{"compound": "BaPo", "space_group": "Fm-3m", "system": "(110) surface, 10.0 Å film", "method": "SCAN+rVV10", "E_vac − E_CBM [eV]": 2.43}
{"compound": "Y4In2O", "space_group": "#139", "system": "neutral Y_In center, cell size N_atoms = 35", "method": "DFT (r2SCAN)", "mean outward displacement of first-shell atoms from the defect site [angstrom]": 0.104, "largest displacement of a host atom [angstrom]": 0.397}
{"compound": "Sr4AuGa", "space_group": "#123", "method": "PET-MAD-S 1.6 (machine-learned potential)", "cell volume per atom [Å3/atom]": 36.8}
{"compound": "(001) CsLiCl2 surface", "space_group": "#129", "system": "d_slab = 9.4 Å", "method": "PBEsol+D3", "computed electronic band gap [eV]": 4.90}
{"compound": "arsenic(III) selenide", "space_group": "#164", "system": "freestanding sheet, 1L nanosheet", "expt.": "bulk As2Se3 (P21/c): band gap 1.99 eV (single crystal, 10 K, electroabsorption)", "method": "evGW0@PBEsol", "computed electronic band gap [eV]": 1.19}
{"compound": "(10-10) CaSb surface", "space_group": "#194", "system": "d_slab = 8.2 Å", "method": "hybrid DFT (HSE06)", "computed min. direct gap [eV]": 0.980}
{"compound": "Sc2ZrAlC", "space_group": "#123", "system": "P_C center, site fraction 1/6", "method": "DFT (LDA)", "DOS within ~0.4 eV of E_F [states/eV per atom]": 0.440}
{"compound": "(11-20) TaNb2C2 surface", "space_group": "#166", "system": "d_slab = 4.7 Å", "method": "HSEsol+SOC", "computed electronic band gap [eV]": 0.00}